Calculated properties

Ti₅Ga₂C₄ (R3̄m) was studied in r2SCAN meta-GGA, where its cell volume per atom equals 12.3 Å3/atom. copper aluminum telluride (P4̄m2) was studied in r2SCAN+rVV10, where its cell volume per atom equals 27.0 Å3/atom. Within r2SCAN+rVV10, B2 ScPt is found to have a cell volume per atom of 17.5 Å3/atom. As measured, it has a volume of 17.48 Å³/atom (diffraction). Sc₂AlSi₂ (P4/mbm) was studied in r2SCAN meta-GGA, where its cell volume per atom equals 17.3 Å3/atom. Within r2SCAN+rVV10, Zn₄SiTe₆ (C222) is found to have a cell volume per atom of 29.1 Å3/atom. Li₃Ba₄PdP₂ (R3m) was studied in r2SCAN meta-GGA, where its cell volume per atom equals 30.8 Å3/atom. ThRhGe (Pnma) was studied in r2SCAN meta-GGA, where its cell volume per atom equals 20.4 Å3/atom. Rb₂ThF₆ (P6̄2m) was studied in r2SCAN meta-GGA, where its cell volume per atom equals 17.3 Å3/atom. Experiment gives it a volume of 17.29 Å³/atom (diffraction). Within r2SCAN meta-GGA, IGZO (R3m) is found to have a cell volume per atom of 11.6 Å3/atom. Al5Ge2O4(AsO4)5 (P1) was studied in r2SCAN meta-GGA, where its cell volume per atom equals 13.7 Å3/atom. Within r2SCAN+rVV10, Na₂SnS₃ (C2/m) is found to have a cell volume per atom of 20.9 Å3/atom. Within r2SCAN meta-GGA, Ni2SbTe2 (P63mc) is found to have a cell volume per atom of 21.4 Å3/atom. Experimentally, Ni2SbTe2 (P63/mmc) has a volume of 20.75 Å³/atom (diffraction). Within r2SCAN meta-GGA, anhydrous lithium hydroxide (R3m) is found to have a cell volume per atom of 7.6 Å3/atom. When LiOH (P4/nmm) is measured, the volume is 9.08 Å³/atom (diffraction). Rb₂GeSe₃ (C2/m) was studied in r2SCAN+rVV10, where its cell volume per atom equals 33.5 Å3/atom. In the lab, Rb2GeSe3 (C2/m) shows a volume of 33.99 Å³/atom (diffraction). Within r2SCAN meta-GGA, tetragonal lanthanum oxide chloride is found to have a cell volume per atom of 19.6 Å3/atom. Measurements on it find a volume of 19.47 Å³/atom (293 K, diffraction). α-potassium hydrogen fluoride was studied in r2SCAN+rVV10, where its cell volume per atom equals 12.9 Å3/atom. Measurements on it find a volume of 13.68 Å³/atom (diffraction).